Calculated properties

CrAs in Pnma, -1.6% biaxial strain in the (100) plane / PBE / net spin moment: 1.19 μB/atom [experiment: CrAs (zincblende, F-43m): saturation moment per atom 1.5 μB (film, 300 K, epitaxial on GaAs(001), field in plane, SQUID magnetometry)]
SeTe7V2W2 in Pm / LDA (remark: doubtful: it includes the strain energy of another functional's geometry) / heat of formation: -0.27 eV/atom
cubic lead hafnium oxide / r2SCAN (remark: doubtful: it includes the strain energy of another functional's geometry) / heat of formation: -2.71 eV/atom
CaPb2Zr3O9 in P4mm / PBEsol / mass density: 6.755 g/cm3 / average nearest-neighbor distance: 2.120 Å / length of lattice vector a: 4.092 Å / unit-cell edge length c: 12.80 Å / average of the 5 shortest interatomic distances from the Zr site: 2.055 Å
AlGa2N3 in P3m1, P3m1 ordered phase, 33% dissimilar pairs / WC / cell volume per atom: 11.2 A^3/atom
Ni2PdPt in R3m / EAM (force field) / cell volume per atom: 13.0 A^3/atom
normal spinel Zn2SnO4 in Fd-3m / MACE-MPA-0 (machine-learned potential) / polycrystalline longitudinal sound velocity: 5.915 km/s / v_t (polycrystal): 2.797 km/s / Debye temperature from elastic constants: 409.7 K
NiSc in Pm-3m, +1.5% equibiaxial strain in (001) / WC (remark: doubtful: the k-mesh, or the interpolation on it, may be too coarse) / average DOS within approximately ±0.2 eV of the Fermi level: 0.673 states/eV per atom
dirubidium tungstate in Fd-3m / PET-OMat-S (machine-learned potential) / bulk modulus K: 33 GPa
Bi2S2Se in P-3m1 / LAK / calculated electronic band gap: 0.19 eV
GeO6Si2 in C2, -1% equibiaxial strain in (001) / rigid-ion Morse (force field) / cell volume per atom: 13.5 A^3/atom
AlGaO3 in Cm, +4.5% [100] uniaxial strain, lateral dimensions fixed / GLLB-SC / calculated electronic band gap: 5.20 eV [experiment: AlGaO3 (alloy, R-3c): band gap 6.45 eV (film, XPS energy-loss onset)]
Hf2ZrSnO8 in Cmmm / HSE06@PBE / calculated electronic band gap: 4.52 eV
MgCd2SnO4 in Amm2 / PBE+D3(BJ) / cell volume per atom: 14.9 A^3/atom
CaCdCl4, ultrathin sheet, uniaxially strained in-plane by +1.5%, normal to a shortest lattice vector / revPBE+D3 / calculated direct band gap: 4.202 eV
elemental tin in P4/nmm / PBEsol (remark: doubtful: this method may have relaxed the cell to another structure than the given one) / length of lattice vector a: 3.970 Å / unit-cell edge length c: 3.327 Å / mass density: 7.516 g/cm3 / average nearest-neighbor distance: 3.258 Å / min. Sn–1NN distance: 3.258 Å / longest center-to-vertex distance in the Sn coordination polyhedron: 3.269 Å [experiment: Sn (white tin, I41/amd): density 7.3 g/cm³ (293 K)]